Simulation summary

At the r²SCAN level, AlIn3AsSb3 in R3m shows a cell volume per atom of 32 Å^3/atom.
At the optB88-vdW level, a (001) film of Pt2GeSi (about 7 Å thick (on the ordered crystal's own axes), with Pb for the outermost Ge) shows a vacuum work function of 4.5 eV.
At the PBEsol level, the (010) surface plane of chromium tantalum nitride CrTaN2 in Cm, monoclinic (4.1 Å film) (remark: not the ground state) shows a net magnetization of 0.4 Bohr magnetons per atom.
At the PET-OMat-S (machine-learned potential) level, ordered Pt2Si0.75Ge0.25 in I4/mmm, tetragonal shows a formation energy of -0.6 eV per atom.
According to LDA, a slab model of the (001) surface of chromium monoboride (CrB) (about 7 Å thick, with W for the outermost Cr) (remark: doubtful) has a vacuum work function of 4.7 eV.
According to r²SCAN, the hafnium zirconium titanium nitride Hf2ZrTi2N5 in C2/m, monoclinic has an electronic density of states near the Fermi level (within about 0.4 eV) of 0.383 states/eV per atom.
According to PBEsol, AuInTe2 in R3m (remark: doubtful) has an electronic density of states near the Fermi level (within about 0.4 eV) of 0.223 states/eV per atom.
At the PBE level, the (11-20) surface plane of PbSbAsO6 in P312, trigonal (10.4 Å film) shows an electron affinity χ of 4.7 eV.
According to PBEsol, the (110) surface plane of Ti-Ag-Cu compound Ti4AgCu in P4/mmm, tetragonal (4.1 Å film) has a vacuum work function of 3.9 eV.
According to PET-OMat-S (machine-learned potential), a Li dopant on a Zn site (Li_Zn) in CsCl-type ZnLa (1 in 16) has a ΔE_sub of 0.7 eV.
At the PBE level, Si substituting for Ga in In2GaAlN4 in I-4 (1 in 4) shows a lattice constant a of 4.783 angstrom, a length of lattice vector c of 9.294 angstrom, an average distance from the dopant site to its 4 nearest neighbors of 1.796 angstrom and a change in cell volume per atom of -0.794 %.
In experiments on the (001) surface of TiC (Fm-3m), the work function is 3.8 eV ((001) face, experiment quoted from Oshima et al.). According to PBEsol, the (001) surface of rock-salt TiC in Fm-3m (8.6 Å film) has a vacuum work function of 4.5 eV.